With rev-vdW-DF2, we obtain for orthorhombic Sb2Se3 in #62 a calculated Eg of 0.8 eV. In experiments on it, the band gap is 1.2 eV (300 K).
With r²SCAN, we obtain for TlAsTe2 in #166 a calculated Eg of 0.4 eV. In experiments on TlAsTe2 (amorphous), the optical gap is 0.62 eV (300 K).
Calculations on a (100) slab of YAg2GaAl in #129 (4.1 Å film) with GGA-PBEsol yield a calculated Eg of 0.0 eV.
Calculations on the (001) surface of Na3ScF6 in P21/c (12.2 Å film) with HISS yield a calculated Eg of 9.2 eV.
Calculations on a (11-20) slab of La2FeCoO6 in #148 (10.9 Å film) with HSE yield a calculated Eg of 2.6 eV.
Calculations on a (10-11) slab of Co5Ge3 in #193 (7.4 Å film) with HSE yield a calculated Eg of 0.0 eV.
With HSE, we obtain for SrIrGe3 in #107 a calculated Eg of 0.0 eV.
With GGA-PBEsol, we obtain for In2AlNAs2 in P3m1 a calculated Eg of 0.0 eV.
With N12-SX, we obtain for a (100) slab of ordered Mg0.2Cd0.8S in #119 (8.2 Å film) a calculated Eg of 3.0 eV.
Calculations on a (001) slab of Mo2As3 in #11 (8.6 Å film) with HSE yield a calculated Eg of 0.0 eV.
Calculations on a 2D form of CuNb2Se6 in #12 (2 layers) with r²SCAN+D3(BJ)-ATM yield a calculated Eg of 0.0 eV.
With r²SCAN+rVV10, we obtain for ZrSnPtSe4S2 in #8 a calculated Eg of 0.9 eV.
Calculations on CaY2Se4 in #74 with HSEsol+SOC yield a calculated Eg of 1.7 eV.
Calculations on a (100) slab of TiCoAl in #63 (7.7 Å film) with DFT-LDA yield a calculated Eg of 0.0 eV.
Calculations on a (100) slab of MgIrP in #62 (12.7 Å film) with DFT-LDA yield a calculated Eg of 0.0 eV.
With PBEsol+SOC, we obtain for fergusonite GdNbO4 a calculated Eg of 3.2 eV. In the lab, it shows an optical gap of 4.93 eV (from a fit that allows for excitons, at an unstated temperature, by diffuse reflectance, on a powder).
With HSE, we obtain for the (11-20) surface of RhPd in P3m1 (9.5 Å film) a calculated Eg of 0.0 eV.
With optB88-vdW, we obtain for a (110) slab of Y2IrIn in #123 (12.1 Å film) a calculated Eg of 0.0 eV.
With HSE03+SOC, we obtain for a (001) slab of NbSeI in #216 (10.7 Å film) a calculated Eg of 0.9 eV.
Calculations on a (001) slab of CaLaAgSe3 in #11 (17.9 Å film) with HSE yield a calculated Eg of 1.7 eV.
With TM, we obtain for Ti4WCo3 in #123 a calculated Eg of 0.0 eV.
Calculations on Rh4CoNi4 in #139 with PBEsol+DMFT yield a calculated Eg of 0.0 eV.
Calculations on the (010) surface of NbPd2 in Immm (5.9 Å film) with BLYP yield a calculated Eg of 0.0 eV.
With HSE06+D3, we obtain for BiTeSeCl4 in #2 a calculated Eg of 1.8 eV.